[PBEsol] cubic Sr2UNiO6 (Fm-3m): Voigt-Reuss-Hill Poisson ratio ν_VRH = 0.337, polycrystalline longitudinal sound velocity = 5.383 km s⁻¹, isotropic aggregate V_S = 2.670 km s⁻¹, elastic Debye temperature θ_D = 376.4 K
[HISS] triclinic C30H36Br2N2O4 (P-1), P = 1.5 GPa: theoretical smallest direct gap = 3.008 eV
[r2SCAN] orthorhombic RuAl2 (Fddd), uniaxial strain ∥ [010]: +3.6%, transverse dimensions constant: theoretical electronic band gap = 0.2 eV [experiment: unstrained RuAl2 (Fddd): band gap = 0.3 eV (polycrystal, 95% dense, Arrhenius fit of resistivity above 500 K)]
[HSE06] orthorhombic La3TiO4Cl5 (Pnma), (100) in-plane biaxial strain of -1%: a = 17.04 Å, b-axis lattice constant = 4.015 Å, c lattice constant = 14.61 Å, D_calc = 4.690 g/cm3, average nearest-neighbour interatomic distance = 2.416 Å, shortest La–X distance (X in the first shell) = 2.253 Å [experiment: La3TiO4Cl5 (Pnma): a = 16.76, b = 4.099, c = 14.634 Å (single crystal, single-crystal structure determination, on the paper's own axes)]